- CuPt-ordered AlGaAs$_{2}$ (space group R3m, no. 160), (0001)-plane biaxial strain: -0.75%: GFN1-xTB (tight binding) V/N 22.6 Å3/atom
- In2PbGeTe2 (space group Cm), +2% biaxial strain in the (001) plane: r2SCAN+rVV10 V/N 35.4 Å3/atom
- Pb$_{4}$GeSn$_{3}$ (space group Amm2, no. 38): DFT (LDA) V/N 35.5 Å3/atom
- NbYO$_{4}$ (space group P2/c, no. 13), +2.4% strain applied along the [100] axis: HISS V/N 12.2 Å3/atom; vs experimental value: unstrained NbYO4 (C2/c): volume 12.22 Å³/atom (diffraction)
- GeSiS$_{2}$Se$_{2}$ (space group C2, no. 5): DFT (r2SCAN) V/N 25.3 Å3/atom
- CdMg$_{3}$O$_{4}$ (space group P-6m2, no. 187): SevenNet-l3i5 (machine-learned potential) V/N 12.8 Å3/atom
- Mo$_{2}$V$_{5}$ (space group I4/mmm, no. 139), at a pressure of 2.5 GPa: PET-OMAD-S (machine-learned potential) V/N 13.4 Å3/atom
- ScAgFr$_{2}$Br$_{2}$Cl$_{4}$ (space group I4/mmm, no. 139): PET-MAD-S 1.6 (machine-learned potential) V/N 30.7 Å3/atom
- Cu$_{2}$Ni (space group P-62m, no. 189): EAM (force field) V/N 12.0 Å3/atom
- Zn$_{4}$OTe$_{3}$ (space group P-43m, no. 215): TM V/N 22.9 Å3/atom
- HfTi3C2N2 (space group I4/mmm): r2SCAN+D3(BJ) V/N 10.3 Å3/atom
- PbSnF$_{2}$Br$_{2}$ (space group Pm, no. 6): r2SCAN+rVV10 V/N 26.2 Å3/atom
- Al$_{3}$Ga$_{2}$InP$_{6}$ (space group P3m1, no. 156): DFT-PBEsol V/N 21.1 Å3/atom
- CdZnBe$_{2}$Se$_{4}$ (space group Pm, no. 6): DFT (r2SCAN) V/N 21.0 Å3/atom
- AgLaO$_{3}$ (space group R-3c, no. 167): hybrid DFT (HSE06) V/N 13.4 Å3/atom
- NbGdO$_{4}$ (space group P2/c, no. 13): DFT (r2SCAN) V/N 12.6 Å3/atom